{"formula": "Cs2ZnGe3Se8", "sg": "P212121", "xc": "rVV10", "volume per atom [Å3/atom]": 31, "experiment": "volume = 30.14 Å³/atom (293 K, diffraction)"}
{"formula": "hexagonal Sc-Pb compound Sc₅Pb₃", "sg": "P6₃/mcm", "xc": "r²SCAN+rVV10", "volume per atom [Å3/atom]": 24, "experiment": "volume = 23.90 Å³/atom (diffraction)"}
{"formula": "FeB-type NiY", "xc": "r²SCAN+D4", "volume per atom [Å3/atom]": 20, "experiment": "volume = 20.34 Å³/atom (diffraction)"}
{"formula": "TiOBr", "sg": "Pmmn", "xc": "MS2", "volume per atom [Å3/atom]": 20, "experiment": "volume = 18.77 Å³/atom (diffraction)"}
{"formula": "gamma-Ni₃₁Si₁₂", "xc": "optB88-vdW", "volume per atom [Å3/atom]": 11, "experiment": "volume = 11.01 Å³/atom (diffraction)"}
{"formula": "orthorhombic bismuth oxide iodate", "sg": "Pca2₁", "xc": "PBEsol", "volume per atom [Å3/atom]": 15, "experiment": "volume = 14.96 Å³/atom (296 K, diffraction)"}
{"formula": "gurimite (barium orthovanadate)", "xc": "r²SCAN+D4", "volume per atom [Å3/atom]": 16, "experiment": "volume = 15.70 Å³/atom (diffraction)"}
{"formula": "spinel cadmium indate", "sg": "Fd-3m", "xc": "r²SCAN+D4", "volume per atom [Å3/atom]": 14, "experiment": "volume = 13.75 Å³/atom (diffraction)"}